triclinic Y8NiAl7O24 in P-1, No. 2 by r2SCAN0 → formation enthalpy -3.57 eV atom⁻¹
Pb2TeS in R-3m by DFT (r2SCAN) → volume per atom 30.5 Å³ per atom
rhombohedral LaOF by DFT (r2SCAN) → volume per atom 15.9 Å³ per atom [experiment: volume = 15.96 Å³/atom (diffraction)]
Al7Ti8NbN16 in P-1 by DFT (r2SCAN) → calculated E_g 0.00 eV
HfZrC in C2/m, (100) surface by RPBE → E_ads(O) from RPBE -3.041 eV
monoclinic Tb2SiO5 in P21/c, No. 14 by r2SCAN (on a learned potential's structures, which DFT didn't relax again where its forces were small, with any size correction from that potential's own relaxations) → migration energy E_m of Cu_i along the easiest route 0.765 eV
CuZnS2 in I-42d by DFT (r2SCAN) → volume per atom 18.4 Å³ per atom
Ni7PdSi8 in P-1, interstitial Co by DFT (r2SCAN) (remark: with one Ni atom pushed out of its site, with the framework broken) → E_bind (single Co interstitial) -0.47 eV
8H-SiC in P63mc by a learned potential, harmonic, on a structure that the potential relaxed and DFT didn't → frequency of the softest zone-centre optic mode with a machine-learning interatomic potential (negative when imaginary) 115 1/cm, highest Γ-point phonon frequency without LO-TO splitting (machine-learning potential) 978 1/cm, lowest cell-doubling zone-boundary phonon frequency (MLIP, imaginary modes shown as negative) 60 1/cm, most negative phonon frequency (MLIP, 0 if no imaginary modes) 0 1/cm, MLIP maximum phonon frequency 979 1/cm, average vibrational frequency calculated with a machine-learned force field 609 1/cm [experiment: SiC (3-layer polytype, F-43m): highest zone-centre phonon = 795 cm⁻¹ (Raman)]
SrMgCo(PO4)2 in P-1 by r2SCAN+U → crystal density 3.91 g/cc, E_compound − E_competing phases 9 meV per atom
hexagonal AlS in P63/mmc, No. 194 by r2SCAN+rVV10 → elongation of the crystal's equilibrium form 1, equilibrium morphology flatness 7.16, proportion of the equilibrium particle surface occupied by the dominant facet type 75 %, ⟨γ⟩_Wulff 0.30 J/m2, formation energy at a particle size of 5 nm -0.919 eV atom⁻¹, ECS sphericity 0.53
tetragonal Cu3SiSe4 in I-42m, No. 121 by HSE06+D3 → crystal density 5.59 g/cc
hexagonal SrPt3Al2 in P6/mmm, No. 191 by DFT (r2SCAN) → formation enthalpy -1.11 eV atom⁻¹
(0 1 -3)-oriented triclinic Ni7Pt4 surface in P-1, No. 2 by DFT (r2SCAN) → WF 5.06 eV
rhombohedral PtGe64 in R-3m, No. 166, Co interstitial (Co_i) by the study of a defect (r2SCAN, against HSE06's band edges) → E_f(defect) at E_F = (E_V + E_C)/2 for the most favorable chemical potentials 1.85 eV, energy to form the interstitial from its elemental reservoir at a mid-gap Fermi level 1.62 eV
tetragonal CaMg8 in I4/mmm, No. 139 by DFT (r2SCAN) → magnetic moment per atom 0.00 μB per atom
monoclinic Pb7Bi4Se13 in C2/m, No. 12 by DFT (r2SCAN) → crystal density 7.68 g/cc, E_compound − E_competing phases 5 meV per atom, cohesive energy (E_coh) 3.14 eV atom⁻¹ [experiment: density = 7.96 g/cm³ (monoclinic, single crystal, 298 K, X-ray density)]
trigonal ScTaC in P-3m1, No. 164 by DFT (r2SCAN) → magnetic moment per atom 0.00 μB per atom
monoclinic YAuTe2 in Cm, No. 8 by DFT (r2SCAN) → crystal density 7.32 g/cc, E_compound − E_competing phases 36 meV per atom, cohesive energy (E_coh) 4.07 eV atom⁻¹
monoclinic CaYBiSe4 in P2/m, No. 10 by r2SCAN+rVV10 → crystal density 5.47 g/cc, cohesive energy (E_coh) 4.43 eV atom⁻¹
orthorhombic ordered Hf0.5Zr0.5Ge2 in Amm2, No. 38 by DFT (PBEsol) → formation enthalpy -0.63 eV atom⁻¹
trigonal Ni4Ta2O9 in P-3c1, No. 165 by r2SCAN+U → elongation of the crystal's equilibrium form 1.04, equilibrium morphology flatness 1, proportion of the equilibrium particle surface occupied by the dominant facet type 41 %, ⟨γ⟩_Wulff 1.23 J/m2, formation energy at a particle size of 5 nm -2.046 eV atom⁻¹, ECS sphericity 0.92
MgTe in Fm-3m, (311) surface by DFT (r2SCAN) (remark: perhaps lowered by a distortion) → surface energy per unit area 0.39 J/m2
monoclinic Mn13Ge2 in C2/m, No. 12 by DFT (r2SCAN) → crystal density 6.68 g/cc, E_compound − E_competing phases 34 meV per atom, cohesive energy (E_coh) 3.37 eV atom⁻¹, DOS at E_F 0.58 per eV per atom
rhombohedral TaBSe in R-3m, No. 166 by r2SCAN+rVV10 → volume per atom 15.1 Å³ per atom
monoclinic AlTaO4 in P2/c, No. 13 by hybrid DFT (HSE06) → calculated E_g 5.36 eV
cubic Mg3NF3 in Pm-3m, No. 221 by DFT (r2SCAN) → modulus of rigidity (G) 92 GPa, Young's modulus (Y) 220 GPa
wurtzite InN in P63mc, No. 186, Ni interstitial (Ni_i) by DFT (r2SCAN) → E_bind (single Ni interstitial) -2.81 eV, volume occupied by a single inserted Ni atom 12.6 Å^3, net spin moment change of the simulation cell after inserting one nickel atom 0.29 μ_B
orthorhombic Sc6SiS4 in Cmcm, No. 63 by r2SCAN+rVV10 → bulk modulus B_0 100 GPa
Ti3Co4Zn in R-3m by DFT (r2SCAN) → magnetic moment per atom 0.25 μB per atom
monoclinic Ge3SbTe6 in P21/m, No. 11 by hybrid DFT (HSE06) → calculated E_g 0.00 eV
(1 0 3)-oriented tetragonal HfCuSiAs surface in P4/nmm, No. 129 by DFT (r2SCAN) → surface energy per unit area 1.48 J/m2